First-principles data

Compound & Symmetry & Case & Theory & Remark & Result & experiment \\
\hline
rhombohedral PtBiSb & R3 & - & PBE & - & average DOS within approximately ±0.4 eV of the Fermi level 0.290 states/eV per atom & - \\
alpha-NiS & P63/mmc & - & r2SCAN+rVV10 & - & average DOS within approximately ±0.4 eV of the Fermi level 0.705 states/eV per atom & - \\
hexagonal PdRuSi & P-62m & - & PBEsol & - & average DOS within approximately ±0.4 eV of the Fermi level 0.810 states/eV per atom; spin polarisation near the Fermi level -1.90 %; max. atomic spin moment ms 0.178 Bohr magnetons & - \\
hexagonal ordered Sn0.25Si0.75 & P-6m2 & Sb_Si (next to 4 Si), 1 out of 24 & PBEsol & - & average DOS within approximately ±0.4 eV of the Fermi level 0.141 states/eV per atom & - \\
hexagonal NbMoS2Se2 & P-6m2 & neutral Mo_Nb, periodic cell with 24 atoms & rev-vdW-DF2 & doubtful & average DOS within approximately ±0.4 eV of the Fermi level 0.342 states/eV per atom & - \\
tetragonal Hf2Nb2C2PN & I4/mmm & - & PBEsol & - & average DOS within approximately ±0.4 eV of the Fermi level 0.403 states/eV per atom; GH 148.4 GPa; polycrystalline Young's modulus (Hill) 370.2 GPa; frequency of the highest optical mode at Γ in the computed cell 649.1 cm⁻¹; VRH Poisson's ratio 0.247; polycrystalline P-wave velocity 6.649 km s⁻¹ & - \\
NbWSe2Te2 & P-6m2 & - & LDA & doubtful & average DOS within approximately ±0.4 eV of the Fermi level 0.511 states/eV per atom & - \\
Si5C & I-4m2 & B substituting for C, 1 in 5 & GFN1-xTB (tight binding) & - & average DOS within approximately ±0.4 eV of the Fermi level 0.183 states/eV per atom & - \\
Mg3ZnIn2 & P-62m & neutral In vacancy, 36-atom cell & RPBE & - & average DOS within approximately ±0.4 eV of the Fermi level 0.406 states/eV per atom & - \\
RuNiAl2 & Fm-3m & - & r2SCAN+rVV10 & - & average DOS within approximately ±0.4 eV of the Fermi level 0.334 states/eV per atom & - \\
trigonal MnFe5 & P-3m1 & - & LDA & - & average DOS within approximately ±0.4 eV of the Fermi level 1.275 states/eV per atom; spin polarisation near the Fermi level 39.41 %; max. atomic spin moment ms 2.064 Bohr magnetons & - \\
monoclinic Ti3W3C5 & Cm & neutral V_C (site 2 of 3), periodic cell with 33 atoms & PBEsol & - & average DOS within approximately ±0.4 eV of the Fermi level 0.371 states/eV per atom & - \\
body-centered cubic lithium & - & - & LDA & - & average DOS within approximately ±0.4 eV of the Fermi level 0.494 states/eV per atom & - \\
trigonal TaNbS3Se & P3m1 & Al_Nb, 1 out of 4 & PBE+D3(BJ) & - & average DOS within approximately ±0.4 eV of the Fermi level 0.563 states/eV per atom & - \\
B2 IrAl & Pm-3m & neutral V_Ir, periodic cell with 32 atoms & LDA & doubtful & average DOS within approximately ±0.4 eV of the Fermi level 0.202 states/eV per atom & - \\
TaMoSSe3 & P3m1 & neutral Mo vacancy, 24-atom cell & PBE+D3(BJ) & - & average DOS within approximately ±0.4 eV of the Fermi level 0.683 states/eV per atom & - \\
rhombohedral CdGePAs & R3m & S_As, 1 out of 7 & PBEsol & - & average DOS within approximately ±0.4 eV of the Fermi level 0.348 states/eV per atom & - \\
cubic indium & Fm-3m & Ag_In, 1 out of 27 & optB86b-vdW & - & average DOS within approximately ±0.4 eV of the Fermi level 0.455 states/eV per atom & - \\
HfZrTiN3 & P3m1 & neutral Ti vacancy, 24-atom cell & PBEsol & - & average DOS within approximately ±0.4 eV of the Fermi level 0.294 states/eV per atom & - \\
1T-titanium diselenide & - & neutral V_Se, 27-atom simulation cell, -3.6% equibiaxial strain parallel to (0001) & GFN1-xTB (tight binding) & doubtful: it relaxed to a cell whose proportions differ from the given one's by over 8% & average DOS within approximately ±0.4 eV of the Fermi level 0.835 states/eV per atom & - \\
PtZnGa2Al2 & R3m & Cd substituting for Al (4-fold site), 25% Cd & r²SCAN & - & average DOS within approximately ±0.4 eV of the Fermi level 0.322 states/eV per atom & - \\
monoclinic GePbSi2C3Sn & Pm & - & r²SCAN & - & average DOS within approximately ±0.4 eV of the Fermi level 0.041 states/eV per atom; excess enthalpy over a mechanical mixture of Pmm2 GeSi3C3Sn and Pmm2 GePb3C3Sn 74.29 meV/atom & - \\
antiperovskite Mn3AlN & Pm-3m & C_N, 25% C doping & LDA & - & average DOS within approximately ±0.4 eV of the Fermi level 0.856 states/eV per atom; spin polarisation near the Fermi level -14.31 %; total magnetization of the cell 11.36 Bohr magnetons; max. atomic spin moment ms 0.979 Bohr magnetons & - \\
trigonal B3N2P & P3m1 & O_N (site 1 of 2), 12.5% O doping & PBEsol & - & average DOS within approximately ±0.4 eV of the Fermi level 0.058 states/eV per atom & - \\
W4MoN5 & Amm2 & Zr substituting for W (site 3 of 4), 12.5% Zr & PBE & - & average DOS within approximately ±0.4 eV of the Fermi level 0.481 states/eV per atom & - \\
hexagonal manganese telluride & P63/mmc & - & r2SCAN+rVV10 & not the ground state & average DOS within approximately ±0.4 eV of the Fermi level 0.477 states/eV per atom; spin polarisation near the Fermi level 16.06 %; max. atomic spin moment ms 4.007 Bohr magnetons & ordered moment 4.62 μB (for Mn, at 2 K, by neutron diffraction, on a single crystal) \\
SnSi7 & P3m1 & neutral Si vacancy (site 6 of 7), 32-atom cell & PBEsol & - & average DOS within approximately ±0.4 eV of the Fermi level 0.174 states/eV per atom & - \\
HfTi4Se10 & P-3m1 & - & LDA & - & average DOS within approximately ±0.4 eV of the Fermi level 0.318 states/eV per atom & - \\
cubic Hf4Co7Ge6 & Im-3m & - & PBEsol & - & average DOS within approximately ±0.4 eV of the Fermi level 0.448 states/eV per atom & - \\
cubic Mo6PtAl & Pm-3 & - & PBEsol & - & average DOS within approximately ±0.4 eV of the Fermi level 0.650 states/eV per atom & - \\
cubic rhenium trioxide & Pm-3m & N_O, 1 out of 24 & PBE & doubtful & average DOS within approximately ±0.4 eV of the Fermi level 0.216 states/eV per atom & - \\
cubic LiTi2S4 & Fd-3m & - & AM05 & doubtful & average DOS within approximately ±0.4 eV of the Fermi level 0.489 states/eV per atom; max. atomic spin moment ms 0.000 Bohr magnetons & - \\